DFT results

Q: What does DFT-PBEsol give for MnFeO$_2$ (I4$_1$/amd, no. 141)?
A: The volume is 9.9 Å³/atom.

Q: What does DFT-PBE give for ordered SnZr$_{0.5}$Hf$_{0.5}$O$_3$ (P4/mmm, no. 123) (remark: doubtful)?
A: The mean electron mass is 0.26 m_e.

Q: What does PET-MAD-S 1.6 (machine-learned potential) give for ordered Sn$_{0.5}$Ge$_{0.2}$Si$_{0.3}$ (R3m, no. 160)?
A: The lowest optical phonon at the zone centre (negative if imaginary) is 30.88 cm⁻¹.

Q: What does rev-vdW-DF2 give for B$_3$N$_2$As (Cm, no. 8) (in the B$_3$N$_2$P lattice)?
A: The mean distance to the nearest neighbour is 1.542 Å and the mean distance from the As site to its 4 nearest neighbours is 1.989 Å.

Task: estimate the DFT-PBE result for MnAl2O4 spinel (Fd-3m).
Answer: density 4.072 g/cm³, mean distance to the nearest neighbour 1.953 Å, lattice constant a 8.263 Å and mean distance from the Mn site to its 4 nearest neighbours 2.019 Å
Experiment gives it a density of 4.077 g/cm³ (spinel, calculated from cell) and a = 8.258 Å (galaxite, spinel, 298 K, X-ray diffraction).

Q: What does rigid-ion Morse (force field) give for GdAlO$_3$ (gadolinium aluminate) (R$\bar{3}$c, no. 167) (uniaxial strain ε = +2% along [1$\bar{1}$00]) (remark: doubtful: the cells may differ in a second way, such as a distortion that only some of them made, so their differences needn't come from the stated change)?
A: The volume is 10.8 Å³/atom.
Experiment gives unstrained GdAlO3 (Pnma) a volume of 10.38 Å³/atom (295 K, diffraction).

Q: What does DFT-PBE give for PbSi2N4 (P21/m)?
A: The hole mass (harmonic mean over directions) is 1.398 m_e.

Q: What does revPBE give for PdNi (P$\bar{3}$m1, no. 164) (-3% biaxial strain parallel to (0001))?
A: The theoretical band gap is 0.00 eV.

Q: What does mBJ give for GeTiO$_4$ (Cmmm, no. 65)?
A: The theoretical band gap is 2.53 eV.

Q: What does DFT-PBEsol give for PdNiGe$_2$ (Pmn2$_1$, no. 31) (uniaxial strain ε = +1.2% along [010]) (remark: doubtful)?
A: The energy relative to the unstrained cell is 0.803 meV/atom.

Q: What does DFT-PBEsol give for cubic perovskite PZO (initial space group: Pm-3m) (remark: doubtful: it includes the strain energy of another functional's geometry)?
A: The energy of formation is -2.50 eV/atom.

Q: What does GW (G₀W₀@PBE) give for AgHF2 (R-3m)?
A: The theoretical smallest direct gap is 4.812 eV.

Task: estimate the WC result for 6H-silicon carbide (P6$_3$mc, no. 186) (uniaxial strain ε = -0.5% along [11$\bar{2}$0]).
Answer: hole mass (harmonic mean over directions) 0.626 m_e
Measurements on unstrained SiC (6H, P63mc) find a hole mass of 1 m_e.

Task: estimate the RPBE result for ordered GaAs$_{0.5}$Sb$_{0.5}$ (R3m, no. 160).
Answer: density of states within about 0.2 eV of the Fermi level 0.025 states/eV per atom

Q: What does DFT-PBEsol give for ordered In$_{0.8}$Al$_{0.2}$P$_{0.2}$Sb$_{0.8}$ (P4mm, no. 99) (external pressure of 4 GPa)?
A: The change in volume is -11.28 %.

Q: What does SevenNet-l3i5+D3(BJ) (machine-learned potential) give for InGaSe2 (R3m)?
A: The elastic constant C44 is 7.05 GPa.

Q: What does r2SCAN+rVV10 give for ordered Si$_{0.5}$Ge$_{0.3}$Sn$_{0.2}$ (R3m, no. 160) ((0001) plane strained biaxially by +1.5%, remaining dimensions unchanged)?
A: The density of states within about 0.2 eV of the Fermi level is 0.032 states/eV per atom.

Task: estimate the DFT-PBE result for MnZn3 (P4/mmm) (+1.6% biaxial strain in the (001) plane).
Answer: lattice constant a 3.940 Å, lattice constant c 3.601 Å, density 7.457 g/cm³, mean distance to the nearest neighbour 2.669 Å, shortest distance from Zn to its first shell of neighbours 2.669 Å and longest distance from Zn to its first shell of neighbours 2.786 Å

Task: estimate the PET-OMat-S (machine-learned potential) result for GaY$_2$BBi$_4$ (P3m1, no. 156).
Answer: volume 34.5 Å³/atom

Q: What does DFT-r2SCAN give for Ti$_2$N$_2$O (Cmc2$_1$, no. 36) (remark: doubtful: it includes the strain energy of another functional's geometry)?
A: The energy of formation is -2.01 eV/atom.

Task: estimate the PET-OMat-S (machine-learned potential) result for ordered Si$_{2.5}$Ge$_{0.5}$P$_4$ (Pm, no. 6) (remark: without LO-TO splitting).
Answer: top optical phonon 532 cm-1

Task: estimate the DFT-PBE result for Ag$_6$GaBi (Pmm2, no. 25) (-0.75% biaxial strain parallel to (001)).
Answer: lattice constant a 3.141 Å, lattice constant b 9.568 Å, lattice constant c 5.245 Å, density 9.754 g/cm³, mean distance to the nearest neighbour 2.917 Å and shortest distance from Ga to its first shell of neighbours 3.002 Å

Q: What does DFT-PBE give for ordered Cs$_{0.6}$Rb$_{0.4}$Br$_{0.4}$I$_{0.6}$ (I4/mmm, no. 139) (uniaxial strain ε = +1.6% along [001])?
A: The mean electron mass is 0.35 m_e.

Q: What does DFT-PBEsol give for Ti$_3$Sn (Fm$\bar{3}$m, no. 225)?
A: The lattice constant a is 6.517 Å, the density is 6.295 g/cm³ and the mean distance to the nearest neighbour is 2.822 Å.
In the lab, Ti3Sn (P63/mmc) shows a density of 6 g/cm³.